Simulation summary

## monoclinic ordered Hf0.5Ti0.5VO4 (Pm, monoclinic), biaxially strained by +1.6% in the (010) plane
PBEsol results
largest spin moment on one atom: 0.916 μB

## triclinic ordered Sn0.5Si0.25Ge0.25Se2 (P-1, triclinic)
PBEsol results
volume: 24 Å³ per atom

## rhombohedral ordered LiTa0.5Nb0.5O3 (R3, rhombohedral)
PBE results
volume: 11 Å³ per atom

## trigonal ordered Cd0.5Hg0.25Zn0.25Te (P3m1, trigonal), ordered P3m1 structure with 40% unlike-atom pairs
PBEsol results
volume: 33 Å³ per atom

## Mg2ZrO4 (Imma), +3% uniaxial strain along [010], other dimensions held
PBE results
calculated smallest direct gap: 3.955 eV

## KSrFe4As4 (C2/m)
PBEsol results
lattice constant b: 3.845 Å
lattice constant c: 7.666 Å
density: 5.968 g/cm³
mean distance to the nearest neighbour: 2.484 Å
β of the conventional cell: 107.3 °
shortest distance from K to its first shell of neighbours: 3.260 Å

## Li2HgI4 (I-4)
PBE results
electron effective mass: 0.47 electron masses

## orthorhombic TaSi3C2Ge2 (Cmm2, orthorhombic)
PBEsol results
calculated band gap: 0.0 eV

## B2 NiGa
MACE-MPA-0 (machine-learned potential) results
volume: 12 Å³ per atom
experiment: volume 12.02 Å³/atom (diffraction)

## tetragonal ordered In0.75Ga0.25Se (I-42m, tetragonal)
PBE results
lowest optical phonon at the zone centre (negative if imaginary): -26.47 cm⁻¹

## In2GaAl2N5 (R3m), +2.4% biaxial strain in the (0001) plane
PBEsol results
strain normal to the (0001) plane: -1.167 %

## cubic Cr3GaO (Pm-3m, cubic), lattice parameters set to Cr3GaN values
PBE results
density of states within about 0.2 eV of the Fermi level: 0.988 states/eV per atom
spin polarisation near the Fermi level: 20.36 %
largest spin moment on one atom: 0.090 μB